β-Si3N4 (space group P63/m), at 3 GPa | optB88-vdW | CBM effective mass 0.50 m_e [measured: Si3N4 (amorphous): electron mass 0.5 m_e (film, approximate value)]
MgCd2SnO4 (space group P3m1) | DFT-PBEsol | near-Fermi-level density of states (DOS, window half-width ≈ 0.2 eV) 0.094 states/eV per atom
AuGaAl (space group F-43m) | SevenNet-l3i5 (machine-learned potential) | K_0 84 GPa
Bi₂InSbS₆, nanosheet | DFT-PBEsol (remark: doubtful) | VBM depth below vacuum 6.16 eV
NbTaRuCo₅ (space group Pmm2), pressurized to 5 GPa | DFT-r2SCAN | near-Fermi-level density of states (DOS, window half-width ≈ 0.2 eV) 0.778 states/eV per atom
TiRuO₃ (space group R3c) | DFT-PBEsol | mean atomic volume 10.0 Å^3/atom
LaPt₂Si (space group R3̄m) | PW91 | E_form -1.02 eV/atom
W₃GeSi₅ (space group Fmm2), pressurized to 4 GPa | DFT-r2SCAN (remark: doubtful: the average over energy may be far from the value at the Fermi level itself, and can even change the other way) | near-Fermi-level density of states (DOS, window half-width ≈ 0.2 eV) 0.071 states/eV per atom
TaNb₂P₃ (space group Cm), under +3% shear between [001] and [010] | DFT-PBEsol | mean nearest-neighbour (NN) spacing 2.489 Å | shortest Ta–neighbor distance in the first coordination shell 2.490 Å | maximum first-shell Ta–neighbour separation r_max 2.559 Å
RbCuAlN₂ (space group P4̄m2), -1% isotropic strain within the (001) plane | AM05 | calculated VBM–CBM gap 0.00 eV
TiSn3O6 (space group P4/mmm), on the lattice of TiPb3O6 | DFT-PBEsol (remark: doubtful) | CBM effective mass 0.75 m_e
AgCrSe₂ (space group R3m) | DFT-PBE | calculated VBM–CBM gap 0.36 eV [measured: band gap 0.5 eV (ordered layered phase, single crystal, optical conductivity from reflectivity)]
TiPtSTe₃, nanosheet, biaxial strain ε_∥ = +0.75% | DFT-PBEsol | mean nearest-neighbour (NN) spacing 2.533 Å | vertical distance between the top and bottom atoms 3.412 Å | shortest S–neighbor distance in the first coordination shell 2.364 Å | maximum first-shell S–neighbour separation r_max 2.483 Å
ScGa₃O₆ (space group Cm), +0.8% isotropic strain within the (001) plane | GFN1-xTB (tight binding) | mean atomic volume 10.4 Å^3/atom
CaCo₂O₄ (space group Cmcm), -2.25% (001) biaxial strain, out-of-plane dimension fixed | DFT (LDA) | mean nearest-neighbour (NN) spacing 1.901 Å | shortest Co–neighbor distance in the first coordination shell 1.826 Å | maximum first-shell Co–neighbour separation r_max 2.007 Å
Na₃LiCl₄ (space group P4̄3m) | PBE0@PBE | calculated VBM–CBM gap 7.03 eV
CsBa2PI2 (space group P-6m2) | PBE0 | calculated E_g^dir 2.716 eV
HfTiS₄ (space group P3̄m1) | DFT (LDA) (remark: without LO-TO splitting) | maximum zone-center phonon frequency (no LO-TO splitting) 366 cm⁻¹
SnWO₅ (space group I4mm) | DFT-PBE | mean atomic volume 19.0 Å^3/atom
CuCr₂S₂Te₂ (space group Cm) | DFT (LDA) | near-Fermi-level density of states (DOS, window half-width ≈ 0.4 eV) 0.408 states/eV per atom | near-E_F spin polarization 29.24 % | largest atomic spin magnetic moment 2.532 μB
Hg₂SeTe (space group R3m), +2% isotropic strain within the (101̄0) plane | Stillinger-Weber (force field) | mean atomic volume 31.4 Å^3/atom
trigonal Se (space group P3221) | PET-MAD-S 1.6 (machine-learned potential) (remark: without LO-TO splitting) | maximum zone-center phonon frequency (no LO-TO splitting) 235 cm⁻¹ [measured: highest zone-centre phonon 233 cm⁻¹ (trigonal, vibrational spectroscopy)]
Ni₃Cu₃Sn₂ (space group Pmm2), +3% isotropic strain within the (100) plane | DFT-r2SCAN | mean atomic volume 13.6 Å^3/atom
rhombohedral GeTe, +2.25% isotropic strain within the (0001) plane | HSE06@PBE | calculated VBM–CBM gap 0.99 eV [measured: unstrained GeTe (distorted rock salt, R3m): band gap 0.6 eV]
bcc Sb | DFT-PBE | near-Fermi-level density of states (DOS, window half-width ≈ 0.2 eV) 0.593 states/eV per atom | average band velocity magnitude at E_F 14.71 10⁵ m/s
WMoS₄ (space group P6̄m2), +2.4% strain applied along the [112̄0] axis | PBE+D3(BJ) (remark: without LO-TO splitting) | maximum zone-center phonon frequency (no LO-TO splitting) 463 cm⁻¹
Pt2PdNiSi4 (space group Pm) | DFT-PBE | mean atomic volume 14.5 Å^3/atom
Cr3PO7 (space group R3m) | DFT-PBEsol | E_form -1.91 eV/atom
Hf₂Au (space group I4/mmm), at the lattice parameters of Hf₂Cu | SevenNet-l3i5 (machine-learned potential) | min. optical phonon freq. at Γ (imag. as negative) 94.85 cm⁻¹
Mg₃Zn₅S₈ (space group Pm) | DFT-r2SCAN (remark: doubtful: it includes the strain energy of another functional's geometry) | E_form -1.18 eV/atom
ScGaO₃ (space group I4/mcm) | PET-OMat-S (machine-learned potential) | mean atomic volume 10.7 Å^3/atom
Ti2V6C5 (space group R-3m) | DFT-PBE | calculated E_CBM − E_VBM over the mesh k-points only (may exceed the true E_g, taken as 0 if below 0.1 eV) 0.00 eV